## Cu5Ge (R32), under biaxial strain of +2.4% in the (0001) plane
LDA results
atomic volume: 12 Å3/atom

## Hf2ZrGa3Al6 (Fmmm), at 2 GPa
rMS-RPBEl results
computed bandgap: 0.0 eV

## MgPb2Sn2S5 (R3m)
r2SCAN results
remark: without LO-TO splitting
top zone-centre optical mode: 281 cm⁻¹

## BeCu2SiS4 (I-42m)
r2SCAN results
frequency of the lowest Γ-point optical mode (negative values denote imaginary frequencies): 109.5 cm⁻¹
directionally averaged lattice thermal conductivity κL at 300 K: 9.545 W/mK
lattice thermal conductivity perpendicular to the c axis at 300 K: 10.13 W/mK
lattice contribution to the c-axis thermal conductivity at 300 K: 8.365 W/mK
average κL at 300 K (isotopically pure): 9.646 W/mK

## Al4P2AsSb (Amm2)
N12 results
atomic volume: 22 Å3/atom

## ZrV2C2 (R-3m)
PET-MAD-S 1.6 (machine-learned potential) results
remark: without LO-TO splitting
top zone-centre optical mode: 567 cm⁻¹

## Cs2PdH6 (Fm-3m)
WC results
conduction-band effective mass: 1.06 m0

## quaternary Heusler VFeCoSi
PBEsol results
N(E) within ~0.2 eV of EF: 0.558 states/eV per atom
Fermi velocity averaged over the Fermi surface: 1.967 10⁵ m/s
spin polarization near the Fermi level: 83.49 %
maximum local spin moment: 1.064 μB

## SrCaAu2Ga2 (P-3m1)
HISS results
remark: without LO-TO splitting
top zone-centre optical mode: 210 cm⁻¹

## CsAlS2 (C2/c)
PBEsol results
computed direct band gap: 3.474 eV

## Li2InGaSe4 (I-4), at 1.5 GPa
optB88-vdW results
computed bandgap: 1.7 eV

## Pt2AuAl (P4/mmm)
HSE12 results
N(E) within ~0.2 eV of EF: 0.111 states/eV per atom
Hill shear modulus: 86.94 GPa
VRH Young's modulus: 229.8 GPa
elastic stiffness constant C11: 300.7 GPa
elastic stiffness constant C12: 144.2 GPa
elastic stiffness constant C13: 186.7 GPa

## Zr3GeO8 (I-42m), under biaxial strain of -1% in the (110) plane
r2SCAN results
frequency of the lowest Γ-point optical mode (negative values denote imaginary frequencies): 133.7 cm⁻¹
orientationally averaged electronic relative permittivity εr,∞: 4.785
zero-frequency electronic refractive index (directional average): 2.188

## SrPdPt2O6 (Cmmm)
SOGGA results
formation energy per atom: -1.1 eV atom⁻¹

## ScAlN2 (P3m1), -0.8% biaxial strain in the (0001) plane
RS-DDH results
computed bandgap: 4.4 eV

## HgV2O6 (C2/m)
PBEsol results
Hill shear modulus: 21.91 GPa
VRH Young's modulus: 52.95 GPa
Hill-averaged Poisson ratio: 0.208
vL (polycrystal): 3.373 km s⁻¹
S-wave velocity of the polycrystalline material: 2.047 km s⁻¹

## AlB4P5 (R3m)
LDA results
N(E) within ~0.2 eV of EF: 0.087 states/eV per atom

## Ge3Sn6C (R3m), at 6 GPa
r2SCAN results
ΔV/V0: -8.427 %

## Cs2SrPb2Se4 (C2/m), -1.5% biaxial strain in the (001) plane, other dimensions held
PBEsol results
remark: without LO-TO splitting
top zone-centre optical mode: 178 cm⁻¹

## ZnHgTe2 (P3m1)
rev-vdW-DF2 results
atomic volume: 33 Å3/atom

## CaB2Te4 (Cccm)
r2SCAN results
remark: doubtful: the gap is so narrow that the bands may be inverted
mh* (harmonic average over directions): 0.429 m0

## KAgGeCl6 (F-43m)
LDA+SOC results
mh* (harmonic average over directions): 1.197 m0

## Fe2TaGe (Fm-3m)
SevenNet-0 (machine-learned potential) results
remark: without LO-TO splitting
top zone-centre optical mode: 156 cm⁻¹

## Ba3Ti2S7 (I4/mmm)
HISS results
remark: doubtful
computed bandgap: 0.9 eV

## MoSi2-type FeAl2
r2SCAN results
B0: 165 GPa

## Al2InGaTe2SeS (Cm)
LDA results
mh* (harmonic average over directions): 0.370 m0
enthalpy of mixing ΔH_mix from the Cm end members In3GaTe2SeS and Al3GaTe2SeS: -9.261 meV atom⁻¹

## CdZn7S7Se (P3m1)
r2SCAN results
mh* (harmonic average over directions): 0.506 m0

## ZrRuIr6 (P4/mmm)
PBEsol results
ρ(300 K): 15 μΩ cm

## Ba4H4At3I (I4mm)
optB86b-vdW results
conduction-band effective mass: 0.48 m0

## V4Mo (R-3m), at 12 GPa
rev-vdW-DF2 results
computed bandgap: 0.0 eV

## ZnSe (P3m1), under biaxial strain of +1% in the (0001) plane
PET-OMAD-S (machine-learned potential) results
atomic volume: 23 Å3/atom
measured: unstrained ZnSe (F-43m): volume 22.76 Å³/atom (diffraction)

## AgCu2InSe4 (I-42m)
HSE06 results
computed bandgap: 0.0 eV